{"formula": "intermetallic NiAg", "sg": "P4/mmm", "xc": "EAM (force field)", "average volume per atom [A^3/atom]": 14.5}
{"formula": "K4NaCl5 (potassium sodium chloride)", "sg": "Immm", "xc": "DFT-PBEsol", "average volume per atom [A^3/atom]": 28.8}
{"formula": "As1 Nb2 O10 P1", "sg": "P-4m2", "xc": "DFT-PBE", "average volume per atom [A^3/atom]": 13.1}
{"formula": "Cd2 I1 P1", "sg": "P3m1", "xc": "DFT (r2SCAN)", "average volume per atom [A^3/atom]": 32.2}
{"formula": "hexagonal close-packed magnesium", "xc": "DFT (r2SCAN)", "average volume per atom [A^3/atom]": 22.4, "measured": "volume 23.79 Å³/atom (diffraction)"}
{"formula": "Ga3Al5Sb7As", "sg": "P1", "xc": "DFT (r2SCAN)", "average volume per atom [A^3/atom]": 28.5}
{"formula": "CsCl-type iron monoaluminide", "xc": "DFT-PBE", "average volume per atom [A^3/atom]": 12.0, "measured": "volume 12.32 Å³/atom (diffraction)"}
{"formula": "SnS", "sg": "Pnma", "xc": "DFT-PBE", "average volume per atom [A^3/atom]": 26.1, "measured": "volume 24.54 Å³/atom (diffraction)"}